With r2SCAN+rVV10, we obtain for orthorhombic CsNaPtP₂ [Cmcm] an atomic volume of 25 A^3/atom.

With r2SCAN+D4, we obtain for Ti5Se8 [C2/m] an atomic volume of 21 A^3/atom.

With DFT-r2SCAN, we obtain for cubic Lu₃SnC [Pm3̄m] an atomic volume of 21 A^3/atom.

With PBE0, we obtain for MgTa2O6 [P-31m] an atomic volume of 12 A^3/atom. Experiment gives MgTa2O6 (P42/mnm) a volume of 11.38 Å³/atom (diffraction).

Calculations on cubic Fe₂RuAl [F4̄3m] with DFT-r2SCAN yield an atomic volume of 13 A^3/atom.

Calculations on tetragonal Mg₅Ni₂Ge [I4/mcm] with DFT-r2SCAN yield an atomic volume of 18 A^3/atom.

With DFT-r2SCAN, we obtain for rhombohedral Na₂Ca(CO₃)₂ [R3̄] an atomic volume of 12 A^3/atom. When Na2Ca(CO3)2 (Pbca) is measured, the volume is 12.20 Å³/atom (296 K, diffraction).

Calculations on tetragonal ScTi₂N₃ [I4/mmm] with DFT-r2SCAN yield an atomic volume of 10 A^3/atom.

With DFT-HSE06, we obtain for Li3ClF6 [Cm] an atomic volume of 12 A^3/atom.

With r2SCAN+rVV10, we obtain for rhombohedral NaICl₂ [R3̄m] an atomic volume of 31 A^3/atom.

With DFT-r2SCAN, we obtain for orthorhombic YZn₃ [Pnma] an atomic volume of 18 A^3/atom. In experiments on YZn3 (Pnma), the volume is 18.62 Å³/atom (diffraction).

Calculations on orthorhombic NaCuCO₃ [Ibca] with r2SCAN+rVV10 yield an atomic volume of 11 A^3/atom.